Simulation summary

Formula, Symmetry, System, Theory, Volume [Å³/atom], experimental value
rock-salt titanium(IV) carbide, "Fm-3m, #225", -, PBEsol, 10, volume = 10.13 Å³/atom (diffraction)
rutile zinc(II) fluoride, -, -, PET-OMat-S (machine-learned potential), 12, volume = 11.56 Å³/atom (diffraction)
B2 TiRu, Pm-3m, -, optB88-vdW, 15, volume = 14.42 Å³/atom (diffraction)
ordered AlP0.5Sb0.5, "P-4m2, #115", at 1 GPa, PBE+D3, 24, -
Sb2AlNAs2, "I-4m2, #119", -, PBEsol, 23, -
potassium tin antimonide (KSnSb), "P6_3mc, #186", -, LDA, 34, volume = 35.89 Å³/atom (diffraction)
tantalum tungsten molybdenum carbide (TaW2MoC4), "Pmm2, #25", -, PBE, 11, -
B2 MgSc, -, -, PBE, 23, -
CdSb2O6, "P-31m, #162", -, PET-OMat-S (machine-learned potential), 13, -
HfMoCN, "P3m1, #156", -, r²SCAN, 11, -
B2 RuAl, Pm-3m, -, LDA, 13, volume = 13.39 Å³/atom (diffraction)
cubic Laves phase ZrW2, -, -, PBEsol, 18, volume = 18.36 Å³/atom (diffraction)